Crystal; Space group; Case; Method; Remark; Result; observed
TaTiIr2Rh2Zn2; #115; superlattice, 2/2 stacking; PBEsol; -; calculated E_gap 0.00 eV; -
Cd2Ti4SiC; P2/m; 1 + 1 superlattice; TASK; -; "reflectance (589 nm) 52.07 %; n(589 nm) 3.005; extinction coefficient at 589 nm 3.006; n(193 nm) 1.340; extinction coefficient at 193 nm 2.259"; -
Co6Al5Ge; #65; -; AM05; -; "near-Fermi-level density of states (DOS, window half-width ≈ 0.4 eV) 0.579 states/eV per atom; spin polarization P close to the Fermi level 13.75 %; largest atomic spin magnetic moment 0.245 μB"; -
cubic antiperovskite Ca3GeO; Pm-3m; -; HSE06; -; calculated E_gap 0.56 eV; Ca3GeO (Imma): band gap 0.8 eV (powder, diffuse reflectance)
ordered Hf0.5Ti0.5V3; #99; superlattice, 1/1 stacking; PET-MAD-S 1.6 (machine-learned potential); -; "Voigt–Reuss–Hill shear modulus 22.97 GPa; E_Hill 64.61 GPa; maximum zone-centre vibrational frequency of the computational cell 238.6 1/cm; polycrystalline Poisson's ratio ν (Hill average) 0.406; longitudinal sound speed in the polycrystalline material 4.447 km s⁻¹; isotropic aggregate V_S 1.768 km s⁻¹"; -
RuNiAu2; P4mm; -; PET-OMat-S (machine-learned potential); -; "Voigt–Reuss–Hill shear modulus 45.46 GPa; E_Hill 125.1 GPa; c11 270.6 GPa; c12 122.0 GPa; c13 139.0 GPa; c33 190.3 GPa"; -
ordered YSn0.5Ge0.5; #38; superlattice, 1/1 stacking; r2SCAN; -; near-Fermi-level density of states (DOS, window half-width ≈ 0.4 eV) 0.484 states/eV per atom; -
VCrW6; #59; superlattice, 2/2 stacking; AM05; -; near-Fermi-level density of states (DOS, window half-width ≈ 0.4 eV) 0.531 states/eV per atom; -
Ta2V2GeSi; #99; -; SevenNet-0 (machine-learned potential); -; V/N 15.1 Å³/atom; -
FePd2Cu; #123; -; PBEsol+DMFT; -; calculated E_gap 0.00 eV; -
Sc2Hf4AsP; #38; superlattice, 1/1 stacking; r2SCAN; -; V/N 20.0 Å³/atom; -
CsPbP; R3m; -; LAK; -; electron effective mass 0.40 m0; -
MnCo2; Fd-3m; -; OFR2; doubtful: it includes the strain energy of another functional's geometry; heat of formation 0.03 eV per atom; -
NbTe2; #187; -; PBEsol+DMFT; -; "maximum long-time d-shell magnetic moment in the paramagnetic phase 0.303 μB; largest instantaneous d-shell magnetic moment 1.762 μB; quasiparticle mass enhancement factor m*/m_b 1.189"; -
Au2In2Bi; #156; -; SevenNet-l3i5 (machine-learned potential); -; heat of formation -0.07 eV per atom; -
LaZrP2; #166; -; PBEsol; -; V/N 21.6 Å³/atom; -
ordered Mg0.5Cd0.5Te; #164; superlattice, 1/1 stacking; r2SCAN; -; "crystal density 5.928 g/cm³; average nearest-neighbor distance 3.003 angstrom; lattice parameter a 4.273 angstrom; unit-cell edge length c 6.944 angstrom; average distance from Mg to its 6 nearest neighbors 2.990 angstrom; average distance from Cd to its 6 nearest neighbors 3.043 angstrom"; -
LaCuAuGa2; #119; -; HSE06; -; V/N 20.0 Å³/atom; -
Cu2InGaO4; #166; superlattice, 1/1 stacking; PBEsol; -; V/N 12.3 Å³/atom; -
SrLaLiSTe2; #63; -; r2SCAN; -; m_h* (harmonic average over directions) 0.463 m0; -
Pt6AgAu; P4/mmm; 2 + 2 superlattice; EAM (force field); -; V/N 15.3 Å³/atom; -
InTe; #194; -; r2SCAN; -; "crystal density 6.569 g/cm³; average nearest-neighbor distance 3.134 angstrom; lattice parameter a 4.307 angstrom; unit-cell edge length c 7.627 angstrom; average distance from In to its 6 nearest neighbors 3.134 angstrom"; InTe (tetragonal, I4/mcm): density 6.29 g/cm³
ScCoZn; #74; -; WC; doubtful: it includes the strain energy of another functional's geometry; heat of formation -0.38 eV per atom; -
Hf3Al; Pmmn; -; PBEsol; -; V/N 19.9 Å³/atom; -